DFT results

Calculations on the (110) K2NaCrH6 surface (Fm-3m, cubic) (t_film = 5.7 Å) with DFT-PBEsol yield an ionization potential of 3.86 eV.

Calculations on Pt substituting for Pd (PtPd) in PdNi3GeSi (P3m1, trigonal) (1/6 substitution) with DFT-HSE06 yield a near-Fermi-level density of states (DOS, window half-width ≈ 0.4 eV) of 0.333 states/eV per atom.

With rVV10, we obtain for Ti substituting for Hf (6-fold site) in Hf2TaS5Te (P3m1) (1 in 8) (remark: doubtful) a near-Fermi-level density of states (DOS, window half-width ≈ 0.4 eV) of 0.408 states/eV per atom.

Calculations on Ge substituting for P (GeP) (site 2 of 4) in In5AlP4Sb2 (P1, triclinic) (1/8 substitution) with DFT-HSE06 yield a substitution energy E_sub of 1.54 eV.

With DFT-r2SCAN, we obtain for Ag13In3 (Amm2, orthorhombic) (remark: doubtful) a near-Fermi-level density of states (DOS, window half-width ≈ 0.4 eV) of 0.252 states/eV per atom.

Calculations on Te substituting for Ta (TeTa) in orthorhombic LaTaO4 (12.5% Te doping) with r2SCAN+D3(BJ) yield a total magnetic moment per cell of 1 Bohr magnetons and a maximum local spin moment of 0.145 Bohr magnetons.

Calculations on TaNbNi2Si2 (Pmn2_1, orthorhombic) with DFT-r2SCAN yield a v_t (polycrystal) of 3.378 km/s and a Debye characteristic temperature from elastic data of 474.0 K.

Calculations on Nb3In (P4/mmm) with MACE-MPA-0 (machine-learned potential) yield an atomic volume of 19.1 Å³ per atom. As measured, Nb3In (Pm-3n) has a volume of 18.64 Å³/atom (diffraction).

With DFT-r2SCAN, we obtain for NbSi2C3 (Imm2) a theoretical band gap of 0.00 eV.

With r2SCAN+D3(BJ), we obtain for an isolated sheet of PtSSe (Pm, monoclinic) (number of layers: 2) a cleavage energy of 0.46 J/m².

With HSE12s, we obtain for a neutral Ge interstitial (Ge_{i}) in Ca2Ir3PdGe4 (P-4m2, tetragonal) (30-atom supercell) a near-Fermi-level density of states (DOS, window half-width ≈ 0.4 eV) of 0.385 states/eV per atom.

With DFT-r2SCAN, we obtain for Cr substituting for vanadium (Cr_{V}) in A15 V3Si (4.17% Cr doping) an a-axis lattice constant of 4.669 angstrom and a volume change per atom of -0.574 %.

With DFT-r2SCAN, we obtain for the (100) LaCuAuGe2 surface (I-4m2, tetragonal) (t_film = 6.4 Å) an electron work function of 3.94 eV.

Calculations on the (100) BaPt4Si4 surface (I4/m, tetragonal) (t_film = 4.2 Å) with optPBE-vdW (remark: doubtful: it includes the strain energy of another functional's geometry) yield a surface formation energy of 1.16 J/m².

Calculations on a neutral Cu antisite on the Ag site (CuAg) (next to 2 Ag, 6 Cu and 4 Sn) in Ag2Cu3NiSn2 (Pm, monoclinic) (32-atom supercell, referenced to the pure elements) with r2SCAN+rVV10 (remark: doubtful: it includes the strain energy of another functional's geometry) yield a ΔE_f of -0.16 eV.

Calculations on the (110) Ag2SiAs2 surface (I-42d, tetragonal) (t_film = 7.2 Å) with DFT-HSE06 yield a theoretical E_g^dir of 1.521 eV.